Computed values

Crystal, Symmetry, System, expt., Method, Remark, Result
BaGa2O4, Fd-3m, -, -, r2SCAN, -, average volume per atom 13.4 Å³ per atom
rhombohedral CoRuVSi₃, R3m, -1% biaxial strain in the (0001) plane, -, r2SCAN, -, lowest zone-centre optic mode frequency (negative when imaginary) 164.0 cm^-1
Ta5Mo, P-3m1, -, -, SevenNet-0 (machine-learned potential), -, lowest zone-centre optic mode frequency (negative when imaginary) 69.11 cm^-1
rhombohedral CdPbSTe, R3m, -, -, r2SCAN, -, mass density 6.057 g/cm^3; average nearest-neighbour interatomic distance 2.712 Å; a-axis lattice constant 4.860 Å; length of lattice vector c 19.27 Å; ⟨d⟩ from the Pb site to its 4 NNs 2.870 Å
trigonal InAg₂LaO₄, P-3m1, -, -, rev-vdW-DF2, doubtful, reciprocal of the direction-averaged inverse hole effective mass 2.986 mₑ
trigonal ordered Ga₀.₇₅Al₀.₂₅P₀.₅Sb₀.₅, P3m1, -, -, PBEsol, -, lowest zone-centre optic mode frequency (negative when imaginary) 35.33 cm^-1
tetragonal Ti₂Ge, P4/nmm, -, -, HSE06, doubtful: it includes the strain energy of another functional's geometry, heat of formation -0.63 eV/atom
Ge3Si2C, I-4m2, at 10 GPa, -, GFN1-xTB (tight binding), -, average volume per atom 18.0 Å³ per atom
cubic InY₂Mg, Fm-3m, -, -, LDA, -, bulk modulus 62 GPa
Ti2SnS5Se, P3m1, on the lattice of Hf2SnS5Se, -, HSE06+D3(BJ), -, computed VBM–CBM gap 0.82 eV
orthorhombic Sr₂SiS₄, Ama2, -, -, HSE06, -, lowest zone-centre optic mode frequency (negative when imaginary) 33.20 cm^-1
RhNiAs, F-43m, -, RhNiAs (P4/nmm): volume = 12.93 Å³/atom (diffraction), PBEsol, -, average volume per atom 14.2 Å³ per atom
rhombohedral Mo₂Ti₃, R-3m, "+2% biaxial strain in the (0001) plane, other dimensions held", -, r2SCAN, -, average nearest-neighbour interatomic distance 2.665 Å; minimum first-shell distance around Ti 2.720 Å; maximum first-shell bond length around titanium 3.251 Å
double perovskite ScBa₂SbO₆, -, +0.75% biaxial strain in the (001) plane, -, PBEsol, without LO-TO splitting, ω_max(Γ) 730 cm^-1
rhombohedral ZnPb₆STe₆, R3m, -, -, r2SCAN, "doubtful: the cells may differ in a second way, such as a distortion that only some of them made, so their differences needn't come from the stated change", lowest zone-centre optic mode frequency (negative when imaginary) -30.79 cm^-1
tetragonal Cu₂CaSiS₄, I-42m, +0.8% uniaxial strain along [100], -, LDA, -, strain-induced change in total energy 0.173 meV/atom; applied uniaxial stress (σ > 0 for tension) 0.365 GPa